{"formula": "Y2S3 (yttrium sulfide)", "sg": "P-3m1", "xc": "LDA", "V/N [Å³/atom]": 22, "experiment": "Y2S3 (P21/m): volume = 23.57 Å³/atom (293 K, diffraction)"}
{"formula": "GePtO4", "sg": "Cmmm", "xc": "optB86b-vdW", "V/N [Å³/atom]": 10}
{"formula": "PrAuSn", "sg": "P63mc", "xc": "optPBE-vdW", "V/N [Å³/atom]": 26}
{"formula": "Ba1 Li1 P1", "sg": "P-6m2", "xc": "PBEsol", "V/N [Å³/atom]": 24}
{"formula": "Ni4NbV3", "sg": "I4/mmm", "xc": "r²SCAN+rVV10", "V/N [Å³/atom]": 12}
{"formula": "Cu1 Lu1 Sn1", "sg": "P63mc", "xc": "r2SCAN", "V/N [Å³/atom]": 20}
{"formula": "cubic cesium silver indium chloride", "xc": "PBEsol+D4", "V/N [Å³/atom]": 27, "experiment": "volume = 28.68 Å³/atom (213 K, diffraction)"}
{"formula": "C3 In1 Lu1 N6", "sg": "R3c", "xc": "PBEsol", "V/N [Å³/atom]": 15}